We ran r2SCAN on AlFe$_7$ (I4/mmm) and found that its volume per atom is 11.9 Å3/atom.

We ran r2SCAN+rVV10 on BaSeF (Cmce) and found that its volume per atom is 25.2 Å3/atom.

When SnIn$_4$Co$_2$Zr$_4$ (P2/m) is calculated with r2SCAN, the volume per atom is 20.3 Å3/atom.

We ran r2SCAN+rVV10 on Sn$_3$Te$_2$S (P-3m1) and found that its volume per atom is 29.0 Å3/atom.

We ran r2SCAN+rVV10 on ScTlSe$_2$ (R-3m) and found that its volume per atom is 25.6 Å3/atom.

When Sc$_5$Si$_3$ (P6$_3$/mcm) is calculated with r2SCAN, the volume per atom is 19.6 Å3/atom.

We ran r2SCAN on Pd$_2$PrSi (Pnma) and found that its volume per atom is 18.8 Å3/atom.

We ran r2SCAN on Sr$_2$PF (Pmmn) and found that its volume per atom is 25.6 Å3/atom.

We ran r2SCAN on ordered Mg$_{0.25}$Zn$_{0.75}$Se (P-43m) and found that its volume per atom is 23.6 Å3/atom.

When MgZr(PO$_4$)$_2$·4H$_2$O (P-1) is calculated with r2SCAN+rVV10, the volume per atom is 9.6 Å3/atom. Experimentally, it has a volume of 9.85 Å³/atom (diffraction).

When SrSc2O (R-3m) is calculated with r2SCAN, the volume per atom is 21.5 Å3/atom.

We ran r2SCAN on Al$_2$NiMn (I4/mmm) and found that its volume per atom is 12.7 Å3/atom.

When Ti$_6$Ge$_5$ (Ibam) is calculated with LDA, the volume per atom is 15.1 Å3/atom. Experimentally, it has a volume of 16.00 Å³/atom (diffraction).

When Sc$_4$SbTe$_4$ (I4/m) is calculated with r2SCAN, the volume per atom is 28.0 Å3/atom.

When NiCa$_2$TeO$_6$ (P2$_1$/c) is calculated with r2SCAN+U, the volume per atom is 11.6 Å3/atom.

We ran r2SCAN+rVV10 on Bi$_2$Sr$_2$S$_5$ (Pnma) and found that its volume per atom is 26.0 Å3/atom.